{"formula": "Ag2CdSiS4", "sg": "Pmn21", "case": "V substituting for Ag, 1 in 8", "xc": "DFT-PBEsol", "M_tot per cell [Bohr magnetons]": 3.926, "max. atomic spin moment m_s [Bohr magnetons]": 2.566}
{"formula": "Co4Ga3Ge", "sg": "P4/mmm", "case": "(110) surface, 6.0 Å film", "xc": "DFT (LDA)", "electronic density of states near the Fermi level (within about 0.2 eV) [states/eV per atom]": 0.696, "spin polarization near the Fermi level [%]": -1.00, "max. atomic spin moment m_s [Bohr magnetons]": 0.029}
{"formula": "BiAu5S4", "sg": "P-1, No. 2", "xc": "DFT-PBEsol", "bulk modulus [GPa]": 31}
{"formula": "RhIr2Cr", "sg": "I4/mmm, No. 139", "xc": "DFT (LDA)", "electronic density of states near the Fermi level (within about 0.2 eV) [states/eV per atom]": 1.065, "average band velocity magnitude at E_F [10⁵ m/s]": 4.189, "spin polarization near the Fermi level [%]": 15.42, "max. atomic spin moment m_s [Bohr magnetons]": 0.882}
{"formula": "TaMoS2Te2", "sg": "Pm", "xc": "DFT (LDA)", "electronic density of states near the Fermi level (within about 0.4 eV) [states/eV per atom]": 0.569}
{"formula": "Zn3Cd2Se5(100) surface", "sg": "I-4m2, No. 119", "case": "4.1 Å slab", "xc": "DFT (LDA)", "remark": "doubtful: it includes the strain energy of another functional's geometry", "surface energy [J/m2]": 0.40}
{"formula": "InPt2Ba", "sg": "P6_3/mmc, No. 194", "xc": "r2SCAN+SOC", "remark": "doubtful: it includes the strain energy of another functional's geometry", "enthalpy of formation [eV atom⁻¹]": -0.73}
{"formula": "In5ZnMg4(101) surface", "sg": "P4/mmm, No. 123", "case": "9.4 Å slab", "xc": "hybrid DFT (HSE06)", "calculated bandgap [eV]": 0.00}
{"formula": "WSTe", "sg": "Pm, No. 6", "case": "2D form, N = 2 layers", "xc": "rVV10", "IP [eV]": 4.95}
{"formula": "TaTi2Sb", "sg": "P4_2/mmc, No. 131", "xc": "hybrid DFT (HSE06)", "electronic density of states near the Fermi level (within about 0.4 eV) [states/eV per atom]": 1.030}
{"formula": "AuSrO2", "sg": "C2/m, No. 12", "case": "N_{O} (4-fold site), on 1 of 12 sublattice sites", "xc": "DD-RSH-CAM", "calculated maximum gap around the Fermi energy [eV]": 3.039, "calculated gap between the highest occupied and lowest unoccupied levels [eV]": 3.039, "M_tot per cell [Bohr magnetons]": 1, "max. atomic spin moment m_s [Bohr magnetons]": 0.712}
{"formula": "PtSrAs", "sg": "I4_1md, No. 109", "case": "K_{Sr}, on 1 of 10 sublattice sites", "xc": "DFT-PBEsol", "electronic density of states near the Fermi level (within about 0.4 eV) [states/eV per atom]": 0.439}
{"formula": "MoNb2Ge2", "sg": "P4/mbm, No. 127", "xc": "SCAN", "remark": "doubtful: it includes the strain energy of another functional's geometry", "enthalpy of formation [eV atom⁻¹]": -0.38}
{"formula": "Cr2W6V3", "case": "(110) slab, film thickness ~8 Å, plane indexed on the ordered lattice, Mn replacing the outermost Cr atoms", "xc": "DFT (r2SCAN)", "magnetic moment per atom [μB/atom]": 0.30}
{"formula": "antimony(III) telluride", "sg": "P-3m1, No. 164", "xc": "HSE06+D3", "calculated direct gap E_g,dir [eV]": 0.608}
{"formula": "NiCs2Cl5", "sg": "I4mm, No. 107", "case": "V_{Cl}^× (site 2 of 2), 32 atoms/cell", "xc": "DFT (r2SCAN)", "average outward relaxation of the first-neighbor shell around the defect [Å]": 0.341, "greatest distance moved by any host atom [Å]": 0.384}
{"formula": "Sn4In2CuAu", "sg": "P3m1, No. 156", "xc": "r2SCAN+SOC", "electronic density of states near the Fermi level (within about 0.4 eV) [states/eV per atom]": 0.449}
{"formula": "Y4AsSe3", "sg": "I4/mmm, No. 139", "case": "Zr_{Y} (next to 2 As and 4 Se), on 1 of 16 sublattice sites", "xc": "DFT (r2SCAN)", "electronic density of states near the Fermi level (within about 0.4 eV) [states/eV per atom]": 0.428}
{"formula": "Ba2GeO2Te2(010) surface", "sg": "P2_1/m, No. 11", "case": "12.8 Å slab", "xc": "HSE03", "calculated bandgap [eV]": 1.96}
{"formula": "vacancy-ordered double perovskite potassium hexachlorotitanate", "xc": "hybrid DFT (HSE06)", "atomic volume [Å³ per atom]": 27.5, "experiment": "volume = 26.08 Å³/atom (diffraction)"}
{"formula": "Au2CaSi2", "sg": "I4/mmm, No. 139", "case": "V_{Au}^×, 25 atoms/cell", "xc": "rev-vdW-DF2", "electronic density of states near the Fermi level (within about 0.4 eV) [states/eV per atom]": 0.322}
{"formula": "VWMoGe6", "sg": "Fmm2", "case": "(100) surface, 7.0 Å film", "xc": "DFT-PBEsol", "electronic density of states near the Fermi level (within about 0.2 eV) [states/eV per atom]": 0.772, "spin polarization near the Fermi level [%]": -3.55, "max. atomic spin moment m_s [Bohr magnetons]": 1.304}
{"formula": "TaSnTiS6", "sg": "Cm, No. 8", "case": "2D form, N = 2 layers", "xc": "r2SCAN+rVV10+SOC", "work function Φ [eV]": 5.70}
{"formula": "Ti5Zr2HfN4", "sg": "Pmm2, No. 25", "case": "C_{N} (next to 1 Hf and 5 Ti), on 1 of 12 sublattice sites", "xc": "DFT-PBEsol", "electronic density of states near the Fermi level (within about 0.4 eV) [states/eV per atom]": 0.537}